Simulation summary

compound & space group & functional & remark & incompressibility [GPa] & expt. \\
\hline
VAg & Pmma, orthorhombic & DFT-PBEsol & - & 162 & - \\
MnTe2 & P63/mmc & rVV10 & not the ground state & 35 & MnTe2 (pyrite, Pa-3): bulk modulus = 32.4 GPa \\
V2CuGa & Pmmm, orthorhombic & PET-MAD-S 1.6 (machine-learned potential) & - & 171 & - \\
HfAlC2 & P4/mmm, tetragonal & DFT-PBEsol & - & 207 & - \\
MgZrRhAl & F-43m, cubic & DFT-PBEsol & - & 133 & - \\
ZrCdGa2 & P4/mmm, tetragonal & SevenNet-l3i5 (machine-learned potential) & - & 93 & - \\
Ti3AuZn2 & P4mm, tetragonal & PET-OMat-S (machine-learned potential) & - & 116 & - \\
LiInCu4 & F-43m, cubic & PET-OMAD-S (machine-learned potential) & - & 98 & - \\
InGaSc4N6 & Cm, monoclinic & PET-OMat-S (machine-learned potential) & - & 137 & - \\
HfNi2Ga & Fm-3m & DFT-PBEsol & - & 180 & - \\
ZrTaAl4 & F-43m & PET-MAD-S 1.6 (machine-learned potential) & - & 133 & - \\
ZrRuFeSi & F-43m, cubic & DFT-HSE06 & - & 228 & - \\
BaLaPd2Ga2 & P-3m1, trigonal & DFT-HSE06 & - & 55 & - \\
Mg6IrCu2 & P-3m1, trigonal & PET-OMAD-S (machine-learned potential) & - & 62 & - \\
ordered BeMgSe0.5Te1.5 & P-4m2, tetragonal & MACE-MPA-0+D3(BJ) (machine-learned potential) & - & 53 & - \\
aluminum arsenate (AlAsO4) & Cmmm, orthorhombic & SevenNet-0 (machine-learned potential) & - & 199 & AlAsO4 (low-quartz type, P3121): bulk modulus = 36 GPa (single crystal, single-crystal X-ray diffraction in diamond-anvil cell) \\